First-principles data

| compound | space group | system | method | remark | result | observed |
|---|---|---|---|---|---|---|
| Sr2Ca2As2O | Cmm2 | +2% biaxial strain in the (100) plane | rev-vdW-DF2 | - | calculated lowest direct bandgap 1.315 eV | - |
| orthorhombic Ba4Ti3O10 | #64 | uniaxial ε_[010] = -2.25%, ε⊥ = 0 | PBEsol | - | mean nearest-neighbor separation 2.148 Å; minimum first-shell distance around Ba 2.733 Å; longest Ba bond length in the first coordination shell 2.827 Å | - |
| PbSn4S5 | I4/mmm | - | PBEsol | - | lattice parameter a 4.085 Å; cell parameter along the c axis 28.89 Å; volumetric mass density 5.802 g/cm3; mean nearest-neighbor separation 2.843 Å; minimum first-shell distance around S 2.824 Å; longest S bond length in the first coordination shell 2.957 Å | PbSn4S5 (montesite): density = 5.66 g/cm³ (natural, massive; species status uncertain) |
| trigonal GaAl4BN6 | #156 | - | PBEsol | - | mh* (harmonic average over directions) 0.837 mₑ | - |
| monoclinic ordered GaP0.6As0.2Sb0.2 | #8 | - | PET-OMAD-S (machine-learned potential) | - | Debye temperature from elastic constants 325.6 K | - |
| Ge2P2Te | - | sheet | PW91 | - | work function φ 4.98 eV | - |
| orthorhombic La3Sc | #44 | uniaxial strain ε = -2.4% along [010] | r²SCAN | doubtful: the average over energy may be far from the value at the Fermi level itself, and can even change the other way | density of electronic states g(E) within roughly 0.2 eV on either side of the Fermi level 1.660 states/eV per atom | - |
| trigonal CdZn2Se3 | #156 | ordered P3m1 structure with 33% unlike-atom pairs | LDA+U | - | calculated electronic band gap 0.72 eV | - |
| Cs2PtC2 | P-3m1 | - | PBE | doubtful | electron band mass 0.36 mₑ | - |
| triclinic ordered Sn0.5Ge0.5Sb2Se4 | #1 | - | PBE+D3 | doubtful: it includes the strain energy of another functional's geometry | heat of formation -0.22 eV/atom | - |
| Sc2Ga3Al3N8 | Pm | - | PBEsol | doubtful | electron band mass 0.27 mₑ | - |
| orthorhombic CuCrMnO4 | #74 | - | PBE+U | - | lattice parameter a 6.030 Å; cell parameter along the b axis 6.050 Å; cell parameter along the c axis 8.498 Å | - |
| monoclinic Ta2MoVC4 | #12 | - | r²SCAN | - | lattice parameter a 10.18 Å; cell parameter along the b axis 3.102 Å; cell parameter along the c axis 5.387 Å; volumetric mass density 11.05 g/cm3; mean nearest-neighbor separation 2.163 Å; angle between the a and c axes of the conventional cell 100.2 degrees | - |
| tetragonal K2Li2OI2 | #139 | - | SevenNet-0 (machine-learned potential) | - | atomic volume 30.7 A^3/atom | - |
| Mn10Ge3Si3 | P-62m | - | PBE | - | maximum site-projected spin moment 2.970 μB | - |
| rhombohedral Y4AgHg2Cd | #166 | - | r²SCAN | - | heat of formation -0.50 eV/atom | - |
| δ-yttrium dihydride | #225 | - | PET-MAD-S 1.6 (machine-learned potential) | - | isotropic shear modulus μ (Hill approximation) 47.21 GPa; Young's modulus (Voigt–Reuss–Hill average) 115.9 GPa; elastic tensor component C11 115.8 GPa; elastic tensor component C12 48.57 GPa; elastic tensor component C44 59.30 GPa; ν_VRH 0.228 | shear modulus = 56.6 GPa (polycrystal, resonant ultrasound spectroscopy), Young's modulus = 139 GPa (polycrystal, resonant ultrasound spectroscopy) |
| zinc-blende boron phosphide | #216 | uniaxial strain ε = -3% along [110] | r²SCAN | - | energy relative to the unstrained structure 14.09 meV/atom; uniaxial normal stress (compression negative) -13.05 GPa | - |
| trigonal Cs2RbGe3I9 | #164 | - | r²SCAN | - | heat of formation -1.04 eV/atom | - |
| monoclinic FeTi2P2Cl2 | #8 | - | PBE | doubtful | atomic volume 18.9 A^3/atom | - |
| Al3InN4 | Pm-3m | at 9 GPa | LDA | - | lowest optical-branch frequency at the BZ center (negative for an imaginary mode) 194.9 cm^-1; mean clamped-ion dielectric constant 5.772 | - |
| tetragonal Sr2RuNbO6 | #87 | - | HSE06 | - | maximum site-projected spin moment 0.839 μB | - |
| orthorhombic WMo2 | #69 | uniaxial strain ε = +1% along [001] | r²SCAN | - | density of electronic states g(E) within roughly 0.2 eV on either side of the Fermi level 0.485 states/eV per atom; average band velocity magnitude at EF 8.246 10⁵ m/s | - |
| BaSrTi2O6 | P4/mmm | at 3 GPa | PBE+U | - | calculated lowest direct bandgap 2.402 eV | BaSrTi2O6 (alloy, Pm-3m): smallest direct gap = 3.96 eV (film, optical transmittance) |
| FeCoPdNi | Pmmm | +1.5% uniaxial strain along [010] | r²SCAN | - | density of electronic states g(E) within roughly 0.2 eV on either side of the Fermi level 0.452 states/eV per atom; average band velocity magnitude at EF 4.796 10⁵ m/s; spin polarization around the Fermi energy -37.71 %; maximum site-projected spin moment 3.116 μB | - |
| Sc2LuAlO6 | R3 | - | HSE06 | - | calculated electronic band gap 6.28 eV | - |
| rhombohedral ordered Hg0.8Zn0.2S | #160 | - | Stillinger-Weber (force field) | - | elastic tensor component C44 23.12 GPa; ν_VRH 0.347; vL (polycrystal) 3.959 km/s; polycrystalline shear wave velocity 1.918 km/s; Debye temperature from elastic constants 222.6 K | - |
| hexagonal Co6Ge2Si | #174 | - | PET-OMat-S (machine-learned potential) | - | heat of formation -0.19 eV/atom | - |
| CdPb5O6 | - | two-dimensional structure | PW91 | doubtful | ionization potential 4.61 eV | - |
| molybdenum trioxide | - | two-dimensional structure | LAK | - | ionization potential 8.94 eV | - |
| manganese aluminate spinel | #227 | - | r²SCAN | not the ground state | atomic volume 9.8 A^3/atom | - |
| tetragonal Ti2AgZn | #123 | - | PBEsol | - | magnetic moment per atom 0.05 Bohr magnetons per atom | - |